According to rSCAN, Te2MoO9 [No. 65] (remark: doubtful: it includes the strain energy of another functional's geometry) has a formation energy of -1.31 eV/atom.

At the DFT (PBEsol) level, Pb2ZrSnO6 [No. 160] shows a hole mass (harmonic mean over directions) of 0.897 m_e.

At the SevenNet-l3i5 (machine-learned potential) level, ScY2AlO6 [No. 146] (at the lattice parameters of ScIn2AlO6) shows a lowest optical phonon at the zone centre (negative if imaginary) of 160.2 cm⁻¹.

According to r2SCAN meta-GGA, LaScO3 [P3m1] has a formation energy of -3.65 eV/atom.

At the DFT (PBE) level, TiSiC2 [No. 186] shows a volume of 12.0 Å³/atom.

According to DFT (PBEsol), Sn3N4 [No. 220] has a bulk modulus of 77 GPa. Measurements on Sn3N4 (Fd-3m) find a bulk modulus of 158 GPa (powder, high-pressure X-ray diffraction in argon).

According to DFT (PBEsol), LiAgCl2 [No. 31] has a formation energy of -1.13 eV/atom.

According to DFT (PBEsol), Sc2GaAlO6 [No. 8] (+1.5% uniaxial deformation along [100]) has a lattice constant a of 11.94 Å, a lattice constant b of 3.050 Å, a lattice constant c of 6.335 Å, a density of 4.263 g/cm³, a mean distance to the nearest neighbour of 1.925 Å and a shortest distance from Al to its first shell of neighbours of 1.913 Å.

According to DFT-LDA, rock-salt CsF [Fm-3m] has a calculated smallest direct gap of 5.392 eV.

At the r2SCAN meta-GGA level, RbBSe3 [No. 14] ((100) in-plane biaxial strain of +0.8%) shows a longest distance from Se to its first shell of neighbours of 2.087 Å and a strain normal to the (100) plane of -0.515 %.

At the DFT-LDA level, Ni2SSe [P3m1] shows a formation energy of -0.29 eV/atom.

At the revPBE level, LaRh3B [No. 221] shows a volume of 16.1 Å³/atom. Experiment gives it a volume of 15.42 Å³/atom (diffraction).

At the PET-OMat-S (machine-learned potential) level, RbSrLaTeO6 [No. 216] (at a pressure of 6 GPa) shows a volume of 15.3 Å³/atom.

At the r2SCAN meta-GGA level, Ba3ZrTi2O9 [No. 25] (at a pressure of 2.5 GPa) (remark: doubtful) shows a hole mass (harmonic mean over directions) of 1.308 m_e.

At the SevenNet-l3i5 (machine-learned potential) level, TiHfCN [No. 123] ((100) in-plane biaxial strain of -0.8%) shows an energy relative to the unstrained cell of 2.592 meV/atom and a mean in-plane stress, positive in tension of -4.680 GPa.

According to DFT (PBEsol), HgHfCO [No. 156] has a volume of 16.7 Å³/atom.

At the DFT (PBEsol) level, FeCo2 [No. 12] shows a volume of 10.7 Å³/atom.

At the DFT (PBEsol) level, AgCrS2 [No. 160] ((0001) in-plane biaxial strain of -1.5%) shows a volume of 17.1 Å³/atom. Measurements on unstrained AgCrS2 (R3m) find a volume of 17.93 Å³/atom (4 K, diffraction).

According to r2SCAN meta-GGA, Li4AgCl5 [No. 166] (remark: doubtful: it includes the strain energy of another functional's geometry) has a formation energy of -1.78 eV/atom.

At the DFT (PBEsol) level, α-Ga (remark: doubtful: the k-mesh, or the interpolation on it, may be too coarse) shows a volume of 19.4 Å³/atom. In the lab, Ga (Cmce) shows a volume of 19.47 Å³/atom (diffraction).

At the HSE06@PBE level, MgZn3S4 [No. 25] (+3% biaxial (001) strain at constant perpendicular cell length) shows a calculated smallest direct gap of 3.029 eV. When Zn0.75Mg0.25S (alloy, P63mc) is measured, the band gap is 3.95 eV (film, 300 K, optical transmission).

According to DFT (PBEsol), CuFe [P-6m2] (-1% biaxial strain in the (10-10) plane) has a volume of 11.1 Å³/atom.

According to MACE-MPA-0 (machine-learned potential), Ir6AgNi [P-6m2] has a shear modulus (Hill average) of 100.2 GPa, a Young's modulus (Hill average) of 269.7 GPa, an elastic constant C11 of 469.3 GPa, an elastic constant C12 of 220.0 GPa, an elastic constant C13 of 203.4 GPa and an elastic constant C33 of 432.2 GPa.

At the DFT (PBEsol) level, rutile TiO2 [P42/mnm] (+2.4% biaxial strain in the (001) plane) shows a lowest optical phonon at the zone centre (negative if imaginary) of -83.35 cm⁻¹, a mean electronic relative permittivity of 7.812 and a long-wavelength refractive index (mean over directions) of 2.795. Experimentally, unstrained TiO2 (rutile, P42/mnm) has an electronic permittivity of 7.37 (weighted mean over directions) and a refractive index of 2.7 (visible).